Calculations on AgTlTe in Pnma with r²SCAN yield a volume of 28.5 Å³ per atom. Experimentally, AgTlTe (Pnma) has a volume of 27.63 Å³/atom (diffraction).

Calculations on CdZn₃Se₃Te in P3m1 with BEEF-vdW yield a lowest optical phonon at the zone centre (negative if imaginary) of 30.12 cm⁻¹.

With LDA, we obtain for gray As in R3̄m (remark: without LO-TO splitting) a highest zone-center phonon frequency of 232 cm⁻¹. When As (R-3m) is measured, the highest zone-centre phonon is 257 cm⁻¹ (A7, A1g mode, approximate, Raman spectroscopy).

With r²SCAN, we obtain for YCoSi₂ in Cmcm a volume of 16.0 Å³ per atom.